Computed values

BiS2 (C2/m, monoclinic) by r²SCAN+D4 -> net moment 0.0 μB per atom
GdAgTe2 (P-421m) by r2SCAN meta-GGA (remark: without LO-TO splitting) -> top optical phonon 148 cm⁻¹
GaScZnO4 (P4122, tetragonal) by r2SCAN meta-GGA -> net moment 0.0 μB per atom
CoPt3O6 (Cmmm), temperature: 300, mass of: O, mass: 64.0 by Boltzmann equation in r²SCAN, with O's mass set to 64 -> mean width of the phonons, as a share of their frequency, at 300 K by the Boltzmann equation in r2SCAN, with one element's mass changed 1.21 %, share of the lattice thermal conductivity that is tunnelling between modes at 300 K by the Boltzmann equation in r2SCAN, with one element's mass changed 1.42 %, share of the heat-carrying phonons' scattering that is by four-phonon collisions at 300 K by the Boltzmann equation in r2SCAN, with one element's mass changed 8.0 %, free path beyond which half of the heat is carried at 300 K by the Boltzmann equation in r2SCAN, with one element's mass changed 51.7 nm
InKSe2 (I-42d, tetragonal) by r2SCAN meta-GGA -> volume 33 Å³ per atom [observed: InKSe2 (C2/c): volume 31.17 Å³/atom (diffraction)]
Co9SmSi4 (I4/mcm, tetragonal) by r2SCAN meta-GGA -> volume 12 Å³ per atom [observed: volume 12.45 Å³/atom (diffraction)]
Hf4CN (P-3m1, trigonal) by r2SCAN meta-GGA -> density 12.83 g/cm³, energy above competing phases 53 meV/atom, cohesive energy 7.34 eV/atom, states at Fermi level 0.71 per eV per atom
LaAsP4 (P21/m, monoclinic) by r²SCAN+rVV10 -> bulk modulus 60 GPa
MnSmSi (P4/nmm, tetragonal) by r2SCAN meta-GGA -> volume 20 Å³ per atom
rock-salt HfB by r2SCAN meta-GGA -> energy of formation -0.5 eV per atom [observed: HfB (phase not stated): formation enthalpy -47 kcal/mol (298 K)]
AlSc4N3 (P63/mmc, hexagonal) by r2SCAN meta-GGA -> phonon-limited resistivity at 300 K along the best direction in r2SCAN, with any correction for spin-orbit coupling 18.51 μΩ cm
MoO5P (Cc, monoclinic) by Meep, on r²SCAN+U with the gap of HSE06 -> wire-grid extinction ratio at 365 nm 0.6 dB, wire-grid transmittance at 365 nm 95 %